Simulation summary

1. Fe2NiRu (Fm-3m, no. 225): r2SCAN V/N 12.3 Å³ per atom
2. TiAl2Ge (I4/mmm, no. 139): LDA V/N 14.9 Å³ per atom
3. AgNb2F12 (P-1, no. 2): r2SCAN+rVV10 V/N 13.7 Å³ per atom
4. Tl2Cd7Te10 (C2, no. 5): r2SCAN+rVV10 V/N 35.2 Å³ per atom
5. Sr3Ga3Ge2SbO14 (P321, no. 150): r2SCAN V/N 13.6 Å³ per atom
6. YAu3Te3 (R-3, no. 148): r2SCAN+rVV10 V/N 26.6 Å³ per atom
7. ZnTaN2 (R3m, no. 160): r2SCAN V/N 11.2 Å³ per atom
8. Ta4TeSe7S (P3m1, no. 156): r2SCAN+D4 V/N 27.0 Å³ per atom
9. CdGa2Se4 (R3): r2SCAN+rVV10 V/N 27.1 Å³ per atom [measured: CdGa2Se4 (I-4): volume 25.28 Å³/atom (diffraction)]
10. Zr4Mn3Fe2Ni2Ru (Amm2, no. 38): r2SCAN V/N 15.6 Å³ per atom
11. CaCu4S3 (R-3m, no. 166): r2SCAN V/N 15.9 Å³ per atom
12. SmYGe2 (P21/m, no. 11): r2SCAN V/N 23.4 Å³ per atom
13. KBC7 (Pmmm, no. 47): r2SCAN V/N 13.1 Å³ per atom
14. Sc2TiAl6 (I41/amd, no. 141): r2SCAN V/N 17.2 Å³ per atom
15. FeTaO4 (Pmma, no. 51): r2SCAN+U V/N 12.5 Å³ per atom
16. Sc4O4N (R-3m, no. 166): PBEsol V/N 11.0 Å³ per atom